At the rVV10 level, TaSe<sub>2</sub> [#160] (at 6 GPa) shows a volume of 20.7 Å^3/atom. When TaSe2 (P63/mmc) at ambient pressure is measured, the volume is 21.67 Å³/atom (diffraction).

According to GGA-PBEsol, Ta3Mo5 [R32] (remark: doubtful: two programs disagree under PBEsol) has a refractive index at 589 nm of 3.704 and an Im(ñ) at 589 nm of 4.586.

According to r2SCAN+D3(BJ), AgReO<sub>4</sub> [#110] has a formation energy from the elements of -1.39 eV atom⁻¹. When AgReO4 (I41/a) is measured, the formation enthalpy is -176 kcal/mol (298 K).

At the HSE level, CdGeZn<sub>2</sub>O<sub>4</sub> [#10] shows an onset energy of strong light absorption (abs. coeff. 10/μm) of 2.879 eV, a reflectivity at 589 nm of 20.33 %, a refractive index at 589 nm of 2.642, an Im(ñ) at 589 nm of 0.000, a refractive index at 193 nm of 1.840 and an Im(ñ) at 193 nm of 1.469.

According to PET-OMat-S (machine-learned potential), MgZn4Se5 [I4/mmm] has a lowest ω<sub>opt</sub>(Γ) (< 0 if imaginary) of -56.02 cm⁻¹.

At the WC level, BaLaPt [#129] (on the lattice of BaCaPt) (remark: doubtful) shows a density of states N(E) averaged over approximately E<sub>F</sub> ± 0.2 eV of 1.071 states/eV per atom.

At the MACE-MPA-0 (machine-learned potential) level, MnCu2TeO6 [R3] (+1.5% biaxial strain in the (0001) plane, other dimensions held) shows a strain energy per atom of 5.267 meV/atom and a ⟨σ<sub>∥</sub>⟩ (tension positive) of 4.843 GPa.

At the DFT-LDA level, ZrTe2 [R-3m] shows a calculated E<sub>gap</sub> of 0.00 eV.

According to r²SCAN, TaRh<sub>2</sub>Al<sub>5</sub> [#139] (at 6 GPa) has an elastic constant C<sub>33</sub> of 287.7 GPa, an elastic constant C<sub>44</sub> of 125.5 GPa, a Poisson's ratio (Hill) of 0.248, a polycrystalline P-wave velocity of 6.689 km/s, a polycrystalline transverse sound velocity of 3.872 km/s and a Debye temperature derived from elastic moduli of 528.8 K.

At the PET-OMat-S (machine-learned potential) level, Cd5SSeTe3 [Cm] shows a volume of 32.7 Å^3/atom.

According to GGA-PBEsol, 36H-SiC [#156] has a m<sub>e</sub>* of 0.50 m_0. In the lab, SiC (alpha, wurtzite, P63mc) shows an electron mass of 0.6 m_e (300 K).

According to GGA-PBEsol, U<sub>4</sub>Ir<sub>4</sub>TlIn [#83] (+2.25% biaxial strain in the (001) plane, other dimensions held) has a density of states N(E) averaged over approximately E<sub>F</sub> ± 0.2 eV of 2.274 states/eV per atom, a spin polarization around the Fermi energy of 49.00 %, a largest atomic spin magnetic moment of 1.014 Bohr magnetons, a strain energy per atom of 21.38 meV/atom and a ⟨σ<sub>∥</sub>⟩ (tension positive) of 6.836 GPa.

According to HSE, CoPd<sub>4</sub>Ni<sub>2</sub>Cu [#99] has a net spin moment of 0.71 μB per atom.

At the MS-B86bl level, Li<sub>2</sub>NbF<sub>6</sub> [#149] shows a calculated E<sub>gap</sub> of 0.00 eV.

According to PET-MAD-S 1.6 (machine-learned potential), ordered Hf<sub>0.75</sub>Zr<sub>0.25</sub>N [#221] has a Hill-averaged shear modulus G<sub>H</sub> of 129.1 GPa, a VRH-averaged elastic modulus E of 325.2 GPa, an elastic constant C<sub>11</sub> of 520.1 GPa, an elastic constant C<sub>12</sub> of 77.62 GPa, an elastic constant C<sub>44</sub> of 88.61 GPa and a Poisson's ratio (Hill) of 0.259.

According to HSE, Mg<sub>2</sub>PN<sub>3</sub> [#36] (+1.5% uniaxial strain along [001], other dimensions held) has an average distance from each atom to its closest neighbor of 1.778 Å, a minimum distance from Mg to its nearest neighbors of 2.074 Å and a maximum distance from Mg to its first-shell neighbors of 2.136 Å.